crystal, space group, system, theory, remark, result, measured
Cd2AsBr, P3m1, -, SevenNet-0 (machine-learned potential), -, C44 2.54 GPa; Voigt-Reuss-Hill Poisson ratio ν_VRH 0.351; polycrystalline P-wave velocity 1.902 km s⁻¹; v_t (polycrystal) 0.912 km s⁻¹; elastic-constant Debye temperature T_D 95.12 K, -
SnSi₅, #156, -, PET-OMAD-S (machine-learned potential), -, C44 32.33 GPa; Voigt-Reuss-Hill Poisson ratio ν_VRH 0.285; Vickers hardness H_V from an empirical formula 5.731 GPa; polycrystalline P-wave velocity 6.244 km s⁻¹; v_t (polycrystal) 3.424 km s⁻¹; elastic-constant Debye temperature T_D 404.6 K, -
In₂GaPAs₂, #156, -, PET-OMat-S (machine-learned potential), -, C44 26.45 GPa, -
CrTiVN₃, #156, -, PET-OMat-S (machine-learned potential), -, C44 161.2 GPa; Voigt-Reuss-Hill Poisson ratio ν_VRH 0.275; polycrystalline P-wave velocity 8.458 km s⁻¹; v_t (polycrystal) 4.714 km s⁻¹; elastic-constant Debye temperature T_D 750.7 K, -
CrFeSTe, #156, -, SevenNet-l3i5 (machine-learned potential), doubtful: it relaxed to a cell whose proportions differ from the given one's by over 8%, C44 36.17 GPa; Voigt-Reuss-Hill Poisson ratio ν_VRH 0.247; polycrystalline P-wave velocity 3.660 km s⁻¹; v_t (polycrystal) 2.121 km s⁻¹; elastic-constant Debye temperature T_D 279.1 K, -
In₂AlN₃, #156, -, PET-OMat-S (machine-learned potential), -, C44 55.24 GPa; Voigt-Reuss-Hill Poisson ratio ν_VRH 0.292; Vickers hardness H_V from an empirical formula 9.939 GPa; polycrystalline P-wave velocity 6.203 km s⁻¹; v_t (polycrystal) 3.363 km s⁻¹; elastic-constant Debye temperature T_D 461.4 K, -
Mg₂GeZnO₄, #123, -, MACE-MPA-0 (machine-learned potential), -, C44 59.28 GPa; Voigt-Reuss-Hill Poisson ratio ν_VRH 0.336; polycrystalline P-wave velocity 6.529 km s⁻¹; v_t (polycrystal) 3.245 km s⁻¹; elastic-constant Debye temperature T_D 488.2 K, -
MoPdGe, #129, -, PET-MAD-S 1.6 (machine-learned potential), -, C44 4.99 GPa; Voigt-Reuss-Hill Poisson ratio ν_VRH 0.429, -
CuSbS₂, #166, -, PET-OMat-S (machine-learned potential), -, C44 12.08 GPa; Voigt-Reuss-Hill Poisson ratio ν_VRH 0.442; polycrystalline P-wave velocity 3.937 km s⁻¹; v_t (polycrystal) 1.268 km s⁻¹; elastic-constant Debye temperature T_D 161.1 K, "CuSbS2 (Pnma): longitudinal speed of sound = 3.13 km/s (single crystal, ultrasound)"
GeC, Fm-3m, on the lattice of SiC, DFT-PBE, -, C44 250.5 GPa, -
In₃PAs₂, #119, -, DFT-PBE, -, C44 35.28 GPa; Voigt-Reuss-Hill Poisson ratio ν_VRH 0.279; Vickers hardness H_V from an empirical formula 4.042 GPa; polycrystalline P-wave velocity 4.143 km s⁻¹; v_t (polycrystal) 2.293 km s⁻¹; elastic-constant Debye temperature T_D 248.8 K, -
In₂GaP₃, #156, on the lattice of In2GaAs3, PET-MAD-S 1.6 (machine-learned potential), -, C44 30.90 GPa, -
ZrCo₆Ge₃Si₃, #187, -, SevenNet-0 (machine-learned potential), -, C44 48.73 GPa; Voigt-Reuss-Hill Poisson ratio ν_VRH 0.363; polycrystalline P-wave velocity 6.183 km s⁻¹; v_t (polycrystal) 2.864 km s⁻¹; elastic-constant Debye temperature T_D 410.6 K, -
Co₆Zn₂BN, #123, -, MACE-MPA-0 (machine-learned potential), -, C44 69.10 GPa, -
CsLaO₂, #99, -, MACE-MPA-0 (machine-learned potential), doubtful: it relaxed to a cell whose proportions differ from the given one's by over 8%, C44 12.34 GPa; Voigt-Reuss-Hill Poisson ratio ν_VRH 0.342, -
Hg₄SSe₂Te, #156, on the lattice of Cd4SSe2Te, PET-MAD-S 1.6 (machine-learned potential), -, C44 9.99 GPa; Voigt-Reuss-Hill Poisson ratio ν_VRH 0.390; polycrystalline P-wave velocity 2.929 km s⁻¹; v_t (polycrystal) 1.244 km s⁻¹; elastic-constant Debye temperature T_D 135.7 K, -
TiZn2Ge, P4/mmm, -, SevenNet-0 (machine-learned potential), -, C44 3.41 GPa; Voigt-Reuss-Hill Poisson ratio ν_VRH 0.443, -
Pb₂ZrNbO₆, #123, -, SevenNet-0 (machine-learned potential), -, C44 41.28 GPa, -
SbO₂Br, #123, -, MACE-MPA-0 (machine-learned potential), -, C44 19.66 GPa; Voigt-Reuss-Hill Poisson ratio ν_VRH 0.240; polycrystalline P-wave velocity 5.480 km s⁻¹; v_t (polycrystal) 3.206 km s⁻¹; elastic-constant Debye temperature T_D 384.5 K, -
NbSiC2, P63mc, -, MACE-MPA-0 (machine-learned potential), -, C44 42.95 GPa; Voigt-Reuss-Hill Poisson ratio ν_VRH 0.323; polycrystalline P-wave velocity 6.355 km s⁻¹; v_t (polycrystal) 3.250 km s⁻¹; elastic-constant Debye temperature T_D 463.8 K, -
MnFePd6, Fm-3m, -, DFT-PBE, -, C44 91.76 GPa; largest on-site spin moment 3.952 μB; Voigt-Reuss-Hill Poisson ratio ν_VRH 0.325; polycrystalline P-wave velocity 4.853 km s⁻¹; v_t (polycrystal) 2.473 km s⁻¹; elastic-constant Debye temperature T_D 335.3 K, -
Sc₃InYN₅, #160, -, SevenNet-0 (machine-learned potential), -, C44 82.82 GPa; Voigt-Reuss-Hill Poisson ratio ν_VRH 0.286; polycrystalline P-wave velocity 7.344 km s⁻¹; v_t (polycrystal) 4.021 km s⁻¹; elastic-constant Debye temperature T_D 576.5 K, -
ordered ZnS₀.₅Se₀.₅, #115, -, Stillinger-Weber (force field), -, C44 46.01 GPa; Voigt-Reuss-Hill Poisson ratio ν_VRH 0.316; polycrystalline P-wave velocity 5.298 km s⁻¹; v_t (polycrystal) 2.746 km s⁻¹; elastic-constant Debye temperature T_D 329.2 K, -
Ir, -, -, PW91, -, C44 247.4 GPa, "C44 = 256 GPa (single crystal, 300 K)"
CoNi4Si10, R-3m, -, MACE-MPA-0 (machine-learned potential), -, C44 50.31 GPa; Voigt-Reuss-Hill Poisson ratio ν_VRH 0.355; polycrystalline P-wave velocity 7.210 km s⁻¹; v_t (polycrystal) 3.420 km s⁻¹; elastic-constant Debye temperature T_D 483.0 K, -
L12 TiZn₃, -, -, DFT-r2SCAN, -, C44 85.20 GPa; Voigt-Reuss-Hill Poisson ratio ν_VRH 0.320; polycrystalline P-wave velocity 5.013 km s⁻¹; v_t (polycrystal) 2.579 km s⁻¹; elastic-constant Debye temperature T_D 352.0 K, -
Al3V3N8, P-6, -, DFT (LDA), -, C44 43.02 GPa; Voigt-Reuss-Hill Poisson ratio ν_VRH 0.385; polycrystalline P-wave velocity 8.315 km s⁻¹; v_t (polycrystal) 3.590 km s⁻¹; elastic-constant Debye temperature T_D 525.0 K, -
C40 CrSi₂, -, -, MACE-MPA-0 (machine-learned potential), -, C44 144.7 GPa; Voigt-Reuss-Hill Poisson ratio ν_VRH 0.225; polycrystalline P-wave velocity 8.810 km s⁻¹; v_t (polycrystal) 5.250 km s⁻¹; elastic-constant Debye temperature T_D 757.9 K, "C44 = 149.1 GPa (single crystal), Poisson's ratio = 0.18, Debye temperature = 793 K (single crystal, from elastic constants, from the single-crystal elastic constants of Nakamura)"
Na₃Ag₃O₂I₂, #115, -, MACE-MPA-0 (machine-learned potential), -, C44 18.33 GPa, -
Pb₂SnTiO₆, #123, -, MACE-MPA-0 (machine-learned potential), -, C44 80.17 GPa, -
LiMgCl2, P4/mmm, at 10 GPa, DFT-PBEsol, -, C44 -7.39 GPa, -
rock-salt NbC, Fm-3m, -, revPBE, -, C44 166.6 GPa; Voigt-Reuss-Hill Poisson ratio ν_VRH 0.225; polycrystalline P-wave velocity 8.614 km s⁻¹; v_t (polycrystal) 5.129 km s⁻¹; elastic-constant Debye temperature T_D 750.5 K, "C44 = 150 GPa (rock salt, single crystal), Poisson's ratio = 0.22 (298 K), Debye temperature = 790 K (calorimetric, T³ term of the low-temperature heat capacity)"